Calculated properties

According to optB88-vdW, Ba2V4Te3O18 (space group C2/c) has an E_form of -2.3 eV atom⁻¹.
At the DFT-LDA level, CsCl-type TmZn shows a polycrystalline shear modulus G of 34.8 GPa, an isotropic modulus of elasticity E of 90.8 GPa, a ν (polycrystalline) of 0.306, a c11 of 105 GPa, a c12 of 64.6 GPa and a c13 of 64.6 GPa. When it is measured, the shear modulus is 38.1 GPa (single crystal, 300 K, Hill average of measured single-crystal elastic constants), the Young's modulus is 97 GPa (single crystal, 300 K, Hill average of measured single-crystal elastic constants), the Poisson's ratio is 0.27 (single crystal, 300 K, Hill average of measured single-crystal elastic constants), the C11 is 103 GPa (300 K) and the C12 is 55.23 GPa (300 K).
At the r2SCAN+rVV10 level, BaLa2In2S7 (space group Pbam) shows a lattice constant a of 11.597 Å, a b-axis lattice constant of 12.413 Å and a unit-cell edge length c of 4.077 Å.
At the r²SCAN level, Bi2ZnB2O7 (space group Pba2) shows an E_form of -1.9 eV atom⁻¹.
According to r²SCAN, half-Heusler TiNiSn (space group F-43m) has a lattice constant a of 5.905 Å. Experiment gives it a = 5.93 Å (half-Heusler, MgAgAs type).
According to r2SCAN+rVV10, Zr2InC MAX phase has an E_form of -0.8 eV atom⁻¹.
At the MS2 level, Ba5In4Te4S7 (space group Imm2) shows an E_form of -1.4 eV atom⁻¹.
According to rVV10, kesterite Cu2ZnGeS4 has a lattice constant a of 5.388 Å and a unit-cell edge length c of 10.697 Å. Measurements on it find a = 5.342, c = 10.51 Å (X-ray diffraction).
According to SCAN, tetragonal CeC2 has a lattice constant a of 3.787 Å and a unit-cell edge length c of 6.352 Å. In the lab, CeC2 (I4/mmm) shows a = 3.878, c = 6.473 Å (tetragonal).
According to G0W0 from r2SCAN, plus r2SCAN's shift by spin-orbit coupling, chalcopyrite-type ZnGeP2 (on the r2SCAN structure) has a theoretical E_g of 2.0 eV. Experiment gives it a band gap of 2.2 eV (chalcopyrite, 0 K, direct).
According to r2SCANh, sillenite-type Bi12GeO20 (on the r2SCAN structure) has a theoretical E_g of 3.6 eV. As measured, it has an optical gap of 3.0 eV (absorption edge, approximate).
According to HSE, chalcopyrite LiGaTe2 has an E_form of -0.8 eV atom⁻¹.
According to optB86b-vdW, LiGdF4 (space group I41/a) has a volume per atom of 12 Å3/atom.
At the revTPSS level, Ba2YGaTe5 (space group Cmc21) shows a volume per atom of 35 Å3/atom. As measured, Ba2YGaTe5 (Cmc21) has a volume of 34.73 Å³/atom (153 K, diffraction).
At the LAK level, spinel ZnGa2O4 shows an E_form of -2.1 eV atom⁻¹.
According to r2SCAN+D3, monazite-type PbCrO4 (remark: D3 may have made this false) has a polycrystalline shear modulus G of 22.9 GPa, an isotropic modulus of elasticity E of 60.1 GPa, a ν (polycrystalline) of 0.310, a c11 of 117 GPa, a c12 of 23.4 GPa and a c13 of 33.7 GPa.